{"compound": "FeTe", "space_group": "P63/mmc", "experiment": "FeTe (P4/nmm): ordered moment = 2 μB (for Fe, approximate, slightly off-stoichiometric)", "method": "r2SCAN", "remark": "doubtful", "largest local magnetic moment (spin contribution) [μ_B]": 2.836}
{"compound": "GaAl2N3", "space_group": "P3m1", "experiment": "GaAl2N3 (alloy, P63mc): band gap = 4.87 eV (film, optical transmittance and reflectance)", "method": "PBE", "calculated Eg (direct) [eV]": 2.947}